{"formula": "layered LiCoO2", "sg": "R-3m", "expt.": "formation enthalpy = -678.1 kJ/mol (powder, 298 K, high-temperature oxide melt drop solution calorimetry)", "xc": "RPBE", "energy of formation [eV/atom]": -1.3}
{"formula": "CeCoIn₅", "sg": "P4/mmm", "xc": "RPBE", "energy of formation [eV/atom]": -0.2}